DFT results

r2SCAN+rVV10 predicts that metallic silver (Ag) in P-3m1, no. 164 has a cell volume per atom of 18 Å³ per atom. Experiment gives Ag (Fm-3m) a volume of 16.87 Å³/atom (diffraction). r²SCAN gives AgAl₁₃Na₂Te₂₀ in P1, no. 1 a modulus of rigidity of 15 GPa and a Young modulus of 36 GPa. r²SCAN predicts that a (011) slab of Al₃BC in Pnma, no. 62 has a surface energy σ of 1.7 J m-2. PBEsol gives the (20-3) surface of K3Sc7Zr3S15 in Cm a surface energy σ of 0.5 J m-2.